Calculated properties

## AgGaSTe (R3m)
PET-MAD-S 1.6+D3(BJ) (machine-learned potential) results
remark: without LO-TO splitting
highest phonon wavenumber at q = 0 (without LO–TO splitting): 389 cm^-1

## B20 CoSi (P213), +4.5% shear strain between [001] and [110]
GFN1-xTB (tight binding) results
remark: without LO-TO splitting
highest phonon wavenumber at q = 0 (without LO–TO splitting): 422 cm^-1
experiment: unstrained CoSi (B20 cubic, P213): highest zone-centre phonon = 423.4 cm⁻¹ (single crystal, 40 K, inelastic neutron scattering)